Calculated properties

compound & space group & system & functional & remark & calculated VBM–CBM gap [eV] & measured \\
\hline
NiAs & - & (10-10) film, about 9 Å thick, with Bi for the outermost As & WC & - & 0.00 & - \\
chromium monoboride (0 0 1) & Cmcm & 4.3-Å-thick slab & rev-vdW-DF2 & - & 0.00 & bulk CrB (orthorhombic, Bf type, Cmcm): band gap = 0 eV (metallic, no gap) \\
3R-molybdenum diselenide & R3m & atomically thin sheet, number of layers: 1 & r2SCAN+rVV10 & - & 1.57 & MoSe2 (3-layer polytype, R3m): optical gap = 1.4 eV (nanostructure, 2 layers, 4 K, photoluminescence) \\
Pt1 Ru5 (0 1 0) & Pmmn & 12.9-Å-thick slab & DFT-PBEsol & - & 0.00 & - \\
AuCuSn2 & P-3m1 & (10-10) surface, 3.7 Å film & PBE+D3 & - & 0.00 & - \\
NaLiCu2O4 & P-1 & - & PBE0 & - & 3.07 & - \\
gallane & Fd-3m & - & HSE06@PBE & - & 1.16 & - \\
2H-tungsten ditelluride & - & atomically thin sheet, 2 layers thick & PBE0@PBE & - & 2.07 & WTe2 (Pmn21): band gap = 0.07 eV (nanostructure, 1 layer, micro-focus laser ARPES at 30-40 K) \\
As1 Nb2 O10 P1 & P-4m2 & - & HSE06@PBE & - & 5.24 & - \\
w-indium nitride & - & - & DFT-HSE06 & - & 0.60 & band gap = 0.67 eV (wurtzite, 300 K) \\
TaSiC2 & P63mc & - & DFT-PBEsol & - & 0.00 & - \\
Ge2 Se1 Sn2 Te3 (0 1 0) & Cm & 10.8-Å-thick slab & LAK & - & 0.76 & - \\
ilmenite-type potassium metaantimonate (10-11) & - & 9.1-Å-thick slab & PBEsol+D3 & - & 2.61 & - \\
Ge1 Pd1 Pt1 & Pm & - & revTPSS & - & 0.00 & - \\
Al1 In1 O6 Sc1 Y1 & R3 & - & SCAN & - & 4.45 & - \\
Cd1 Cl1 S2 Sb1 & Pnma & - & LAK & - & 2.22 & - \\
matlockite-type PbFBr (1 0 0) & - & 6.2-Å-thick slab & HSE06@PBE & - & 3.51 & - \\
pyrite-type platinum diantimonide (0 0 1) & Pa-3 & 6.5-Å-thick slab & DFT-r2SCAN & - & 0.26 & bulk PtSb2 (Pa-3): band gap = 0.07 eV (295 K) \\
MgAu2Al & P63/mmc & (10-10) surface, 11.5 Å film & PBE+D3 & - & 0.00 & - \\
wurtzite boron phosphide & - & - & HSE06@PBE & - & 1.76 & BP (zinc blende, F-43m): band gap = 2.0 eV \\
Cd2 Hg1 Mg2 O6 Zn1 & Cm & - & HSE06@PBE & - & 1.47 & - \\
α-gallium oxide & - & - & DFT-PBE & - & 2.34 & band gap = 5.1 eV (α, corundum) \\
Se1 Te1 W1 & P63mc & - & GW (G0W0@LDA) & doubtful & 1.02 & - \\
Cl3 K2 Na1 (1 1 0) & I4/mmm & 12.4-Å-thick slab & DFT (LDA) & - & 4.54 & - \\
rhombohedral bismuth triiodide & - & atomically thin sheet, 2 layers thick & r2SCAN+D3(BJ) & - & 2.83 & BiI3 (6-layer polytype, R-3): band gap = 2.8 eV (film, 1 layer, scanning tunnelling spectroscopy) \\
Al2 Ga1 N3 (0 1 0) & Imm2 & 4.7-Å-thick slab & HSE06@PBE & - & 2.72 & Al2 Ga1 N3 (alloy, P63mc): band gap = 4.87 eV (film, optical transmittance and reflectance) \\
SiGe & Ama2 & (100) surface, 3.9 Å film, hydrogen-capped & DFT-PBEsol & - & 2.03 & Si0.5Ge0.5 (alloy, amorphous): optical gap = 1.43 eV (film, hydrogenated a-Si,Ge:H, about 50 at.% Ge, magnetron sputtered, Tauc plot) \\
CdSe & Fm-3m & (110) surface, 12.0 Å film & DFT-PBEsol & - & 0.00 & bulk CdSe (hexagonal, P63mc): band gap = 1.74 eV \\
SrLi4CTe & R3m & (11-20) surface, 8.5 Å film & DFT-HSE06 & doubtful: the cells may differ in a second way, such as a distortion that only some of them made, so their differences needn't come from the stated change & 0.47 & - \\
Ge1 O4 Si1 (0 1 0) & P21212 & 4.7-Å-thick slab & DFT-HSE06 & - & 5.49 & - \\
V2SnGeH2 & Pmm2 & - & DFT-PBE & - & 0.00 & - \\
Bi1 Na1 O2 (0 0 1) & C2/c & 4.8-Å-thick slab & revPBE & - & 2.37 & - \\